Calculated properties

formula & space group & system & theory & remark & result & expt. \\
\hline
In$_2$AlN$_3$ & Cmc2$_1$ & -1% uniaxial strain parallel to [010] & PET-OMAD-S+D3(BJ) (machine-learned potential) & - & energy relative to the unstrained cell 0.718 meV/atom; uniaxial stress, positive in tension -1.763 GPa & - \\
Si$_8$Ge$_7$C & F$\bar{4}$3m & - & r²SCAN & - & density of states within about 0.4 eV of the Fermi level 0.067 states/eV per atom & - \\
YSc$_2$AlN$_4$ & Cmme & - & PET-OMAD-S (machine-learned potential) & - & transverse speed of sound in a polycrystal 5.490 km/s; elastic Debye temperature 801.5 K & - \\
InN & F$\bar{4}$3m & (001) biaxial strain, ε = -2.4% & GGA-PBE & - & lowest optical phonon at the zone centre (negative if imaginary) 439.4 cm⁻¹ & - \\
RbHgCrF$_6$ & Imma & - & PBE+U & - & largest spin moment on one atom 2.900 μB & - \\
Sn$_3$Si$_4$C$_5$Ge$_2$ & Cm & (001) biaxial strain, ε = -1.6% & SevenNet-0 (machine-learned potential) & - & mean in-plane stress, positive in tension -2.503 GPa & - \\
Ti$_2$Ni$_2$AlP & R3m & - & GW (G0W0@PBE) & - & theoretical band gap 0.81 eV & - \\
RuTe$_2$ & Pa$\bar{3}$ & - & GGA-PBEsol & without LO-TO splitting & highest zone-center phonon frequency 235 cm⁻¹ & highest zone-centre phonon 247 cm⁻¹ (single crystal, 80 K, far-infrared reflectance peak) \\
SnSSe & - & two-dimensional crystal, +2.25% in-plane uniaxial strain perpendicular to the shortest lattice vector & GGA-PBE & - & electron affinity 5.40 eV & - \\
marcasite-type FeSe$_2$ & Pnnm & - & LDA+U & - & lowest optical phonon at the zone centre (negative if imaginary) 145.3 cm⁻¹ & - \\
ScGe$_2$TaS$_6$ & Fm$\bar{3}$m & - & GGA-PBEsol & - & volume 22.0 Å³ per atom & - \\
In3GaTeSe3 & P3m1 & - & PBE+D3(BJ) & - & volume 29.6 Å³ per atom & - \\
Pb2HfSnO6 & Fm-3m & - & PW91 & doubtful: it includes the strain energy of another functional's geometry & formation energy -1.96 eV per atom & - \\
Ag$_6$SnSb & Pmm2 & - & PET-MAD-S 1.6 (machine-learned potential) & - & formation energy 0.04 eV per atom & - \\
ordered GaTe$_{0.5}$Se$_{0.5}$ & - & two-dimensional crystal & HSE06@PBE & doubtful & electron affinity 3.93 eV & - \\
Ta2NbMoC4 & R3m & - & PET-OMat-S (machine-learned potential) & - & formation energy -0.42 eV per atom & - \\
Hf$_2$SeSF$_4$ & P4/mmm & - & rev-vdW-DF2 & - & formation energy -2.80 eV per atom & - \\
Ga$_5$AlN$_6$ & P3m1 & +1% uniaxial strain parallel to [11$\bar{2}$0] & GFN1-xTB (tight binding) & - & volume 12.9 Å³ per atom & - \\
AgGaOTe & R3m & at 8 GPa & LDA & - & volume 15.9 Å³ per atom & - \\
ZrSnGeSi$_3$N$_8$ & R3m & +1.2% uniaxial strain parallel to [0001] & r²SCAN & - & mean electron effective mass 0.20 electron masses & - \\
HfSiC$_2$ & P6$_3$mc & - & r²SCAN & without LO-TO splitting & highest zone-center phonon frequency 857 cm⁻¹ & - \\
ordered W$_{0.5}$Mo$_{0.5}$Te$_2$ & - & two-dimensional crystal & GGA-PBE & - & electron affinity 3.59 eV & - \\
ordered Mg$_2$Si$_{0.5}$Ge$_{0.5}$ & P4/mmm & - & SevenNet-l3i5 (machine-learned potential) & - & elastic constant C44 24.45 GPa; Poisson's ratio (Hill average) 0.311; longitudinal speed of sound in a polycrystal 5.937 km/s; transverse speed of sound in a polycrystal 3.112 km/s; elastic Debye temperature 371.7 K & - \\
Pb3Zr2HfO9 & Pm & - & MACE-MPA-0 (machine-learned potential) & - & formation energy -2.63 eV per atom & - \\
Co$_3$NiSi$_8$ & Cmmm & (001) biaxial strain, ε = +1.6% & GGA-PBEsol & - & longest distance from Ni to its first shell of neighbours 2.358 Å; strain normal to the (001) plane -1.353 % & - \\
Al$_3$CoN & R3m & - & GGA-PBEsol & - & theoretical band gap 0.00 eV & - \\
ordered Hf$_{0.25}$Zr$_{0.75}$O$_2$ & Pmmm & - & GGA-PBE & - & formation energy -3.41 eV per atom & - \\
Co$_2$P & Fm$\bar{3}$m & - & GGA-PBEsol & - & formation energy -0.66 eV per atom & Co2P (Pnma): formation enthalpy -44.8 kcal/mol (298 K) \\
wolframite-type ScTaO$_4$ & - & - & GGA-PBEsol & - & shortest distance from O to its first shell of neighbours 1.897 Å; longest distance from O to its first shell of neighbours 2.161 Å & - \\
ordered Sb$_{0.5}$As$_{2.5}$Ga$_2$ & I$\bar{4}$ & - & GFN1-xTB (tight binding) & - & volume 25.2 Å³ per atom & - \\
Sr2AlBiO6 & P4/mmm & - & GGA-PBE & - & volume 13.7 Å³ per atom & - \\
SnZnO$_2$ & P4mm & - & rev-vdW-DF2 & - & formation energy -1.29 eV per atom & - \\